Calculated properties

We ran r2SCAN+rVV10 on K2SnTe2 (Cmc21) and found that its magnetization M is 0.00 μB per atom.

When Na6PdSn2(01-12) surface (No. 166) is calculated with DFT (r2SCAN), the surface energy is 0.37 J/m2.

We ran r2SCAN+rVV10 on AsN3Si (No. 4) and found that its heat of formation is -0.27 eV per atom.

When a Ni interstitial defect in Ga5Gd3O12 garnet is calculated with DFT (r2SCAN), the partial atomic volume of a single added Ni atom is 16.2 Å3 and the change in total cell magnetisation on addition of one nickel atom is 0.00 Bohr magnetons.

We ran r2SCAN+rVV10 on S4Sn3 (No. 166) and found that its heat of formation is -0.43 eV per atom.

We ran hybrid DFT (HSE06) on alpha-B2O3 (No. 152) and found that its calculated lowest direct bandgap is 8.71 eV.

We ran DFT (r2SCAN) on Ca6Ge2O (No. 14) and found that its rigidity modulus is 30 GPa and its elastic modulus (E) is 71 GPa.

We ran r2SCAN+D4 on SSb (No. 164) and found that its heat of formation is -0.18 eV per atom.

Measurements on Co2O7P2 (P21/c) find a volume of 10.95 Å³/atom (diffraction). When Co2O7P2 (No. 14) is calculated with r2SCAN+U+rVV10, the volume is 10.6 Å³/atom.

When AgIrS2 (No. 166) is calculated with r2SCANh, the heat of formation is -0.46 eV per atom.

When ilmenite NiO3Ti(0001) surface (No. 148) is calculated with DFT (r2SCAN), the surface energy is 1.13 J/m2.

We ran r2SCAN+rVV10 on Au3Mg2 (No. 139) and found that its ρ_calc is 12.33 g/cm^3, its signed distance to the hull of all other phases (positive above) is -1 meV atom⁻¹, its atomization energy per atom is 3.52 eV per atom and its total DOS at the Fermi energy is 0.24 per eV per atom.

We ran G0W0 with spin-orbit coupling on Cd3GaSbTe3 (No. 160) and found that its calculated band gap Eg is 0.85 eV.

We ran r2SCAN+rVV10 on Cu16Mg8FeSn7Te32 (I-42m) and found that its heat of formation is -0.34 eV per atom.

We ran HSEsol on Mg8Cd7ZnTe4Se12 (P1) and found that its magnetization M is 0.00 μB per atom.

Experimentally, InSb (F-43m) has a band gap of 0.18 eV (cubic, 300 K). We ran evGW0 from r2SCAN on zinc-blende InSb (F-43m) and found that its minimum vertical QP gap in eigenvalue-only self-consistent GW with fixed W (evGW0) is 0.57 eV.